Computed values

Task: estimate the HSE06@PBE result for GeSiO4(100) surface (Pmn21, No. 31) (4.2 Å film).
Answer: electron affinity (EA) 6.68 eV

Task: estimate the DFT (PBEsol) result for the (010) surface of LiGaS2 (Pna21) (7.9 Å film).
Answer: electron affinity (EA) 3.48 eV

Task: estimate the DFT (PBEsol) result for In4GaAlN6(010) surface (Cm, No. 8) (15.3 Å film).
Answer: electron affinity (EA) 4.60 eV

Q: What does HSE06@PBE give for wurtzite ZnTe(10-10) surface (P63mc, No. 186) (7.5 Å film)?
A: The electron affinity (EA) is 3.21 eV.
In experiments on ZnTe (zincblende, F-43m), the electron affinity is 3.53 eV (300 K).

Q: What does DFT (PBE) give for InI(001) surface (Cmcm, No. 63) (4.7 Å film)?
A: The electron affinity (EA) is 3.29 eV.

Q: What does PBEsol+D3 give for InAlO3(11-20) surface (R3c, No. 161) (5.2 Å film)?
A: The electron affinity (EA) is 4.80 eV.

Q: What does DFT (PBE) give for Ir2SbAsS2(001) surface (P21, No. 4) (11.8 Å film)?
A: The electron affinity (EA) is 4.51 eV.

Task: estimate the r2SCAN meta-GGA result for Pb5Se4Te(110) surface (C2/m, No. 12) (8.2 Å film).
Answer: electron affinity (EA) 3.58 eV

Task: estimate the DFT-LDA result for the (110) surface of 3C-SiC (F-43m) (7.7 Å film, hydrogen-capped).
Answer: electron affinity (EA) 3.30 eV

Q: What does vdW-DF-cx give for the (001) surface of rock-salt RbCl (Fm-3m) (9.8 Å film)?
A: The electron affinity (EA) is 0.48 eV.
Experimentally, RbCl (Fm-3m) has an electron affinity of 0.5 eV (film, photoelectric yield with synchrotron radiation).

Q: What does DFT (PBE) give for Ga3AsSb2(010) surface (Imm2, No. 44) (6.3 Å film)?
A: The electron affinity (EA) is 4.65 eV.

Task: estimate the DFT (PBEsol) result for B4 MgSe(11-20) surface (10.5 Å film).
Answer: electron affinity (EA) 3.50 eV

Q: What does DFT (PBE) give for Ge3Si(10-10) surface (P63mc, No. 186) (10.3 Å film, hydrogen-capped)?
A: The electron affinity (EA) is 3.64 eV.

Q: What does DFT (PBEsol) give for the (11-20) surface of MgCd2ZnS4 (P3m1) (4.0 Å film)?
A: The electron affinity (EA) is 3.56 eV.

Q: What does r²SCAN+D3(BJ) give for a 2D sheet of CdCl2-type CdBr2 (3 layers)?
A: The electron affinity (EA) is 3.93 eV.

Task: estimate the HSE06@PBE result for a 2D sheet of MoTeSe (C2/m, No. 12) (2 layers).
Answer: electron affinity (EA) 3.53 eV

Task: estimate the PBE+D3(BJ) result for a sheet of 2H-CdI2 (P-3m1) (2 layers).
Answer: electron affinity (EA) 3.90 eV

Q: What does DFT (PBEsol) give for CrTaO4(110) surface (I41md, No. 109) (9.3 Å film)?
A: The electron affinity (EA) is 5.16 eV.

Q: What does PBE+D3(BJ) give for zinc-blende GaP(110) surface (11.7 Å film)?
A: The electron affinity (EA) is 4.18 eV.
In the lab, it shows an electron affinity of 3.45 eV (single crystal, (110) face, cleaved surface, approximate preliminary value, photoemission).

Q: What does DFT (PBEsol) give for a (110) film of CdTe (about 9 Å thick, with Se for the outermost Te)?
A: The electron affinity (EA) is 4.33 eV.

Q: What does DFT (PBE) give for Cd3SSeTe(11-20) surface (P3m1, No. 156) (6.6 Å film)?
A: The electron affinity (EA) is 4.10 eV.

Task: estimate the rev-vdW-DF2 result for a 2D sheet of Hf2S2SeTe (Pm, No. 6) (1 layer) (remark: doubtful).
Answer: electron affinity (EA) 5.07 eV

Task: estimate the r2SCAN meta-GGA result for Sc4InN5(110) surface (I4/mmm, No. 139) (4.5 Å film).
Answer: electron affinity (EA) 2.39 eV

Q: What does DFT-LDA give for In3Ga2P3As2(010) surface (Imm2, No. 44) (4.0 Å film)?
A: The electron affinity (EA) is 4.05 eV.